Calculated properties

Cu₂CaO₃ [Pmmn, #59] was studied in r²SCAN, where its a-axis length equals 4.055 Å, its lattice parameter c equals 3.522 Å, its volumetric mass density equals 4.898 g/cm^3, its mean NN distance equals 1.930 Å and its average nearest-neighbor distance around Ca (CN = 6) equals 2.379 Å. When it is measured, a = 9.946, b = 4.079, c = 3.46 Å (on the paper's own axes).